First-principles data

Task: estimate the HSE06 result for TiTa3O6 [R-3].
Answer: calculated largest gap near E_F 1.266 eV and calculated energy of the lowest unoccupied state relative to the highest occupied state 1.266 eV

Q: What does BEEF-vdW give for the (010) surface plane of Sc6As2S [C2/m] (3.7 Å thick film)?
A: The mean density of states in a window of roughly ±0.2 eV centred on E_F is 1.448 states/eV per atom.

Q: What does PBEsol+SOC give for a neutral Fe vacancy in AgFeI4 [I-4] (30-atom supercell) (remark: not the ground state; doubtful: the moment doesn't fit the electron count, so bands are partly filled on this k-mesh)?
A: The total spin magnetic moment of the cell is 18.73 μ_B, the largest on-site spin moment is 3.424 μ_B and the maximum on-site orbital magnetic moment (absolute value) is 0.127 μ_B.

Task: estimate the HSE06 result for the (100) surface of Li4OBr2 [I4/mmm] (3.9 Å film).
Answer: ionisation energy 6.68 eV

Q: What does r²SCAN give for a neutral Ge vacancy in a sheet of NbGeTe4 (36-atom cell) (remark: doubtful)?
A: The work function is 4.64 eV.

Task: estimate the PBEsol result for Ca substituting for Mg in MgMoRh2 [P4/mmm] (1 in 8).
Answer: mean density of states in a window of roughly ±0.4 eV centred on E_F 0.678 states/eV per atom

Task: estimate the PBEsol result for Y3IrAu2In3 [P-62m].
Answer: mean density of states in a window of roughly ±0.2 eV centred on E_F 0.670 states/eV per atom, polycrystalline shear modulus in the Voigt-Reuss-Hill approximation 41.09 GPa, VRH Young's modulus 108.8 GPa, elastic tensor component C11 163.8 GPa, elastic tensor component C12 72.15 GPa and elastic tensor component C13 88.16 GPa

Task: estimate the evGW0@PBEsol result for 4H-stannic sulfide [P63mc].
Answer: calculated largest gap near E_F 2.114 eV and calculated energy of the lowest unoccupied state relative to the highest occupied state 2.114 eV
Experimentally, SnS2 (P63mc) has a band gap of 2.22 eV (4-layer polytype, optical absorption).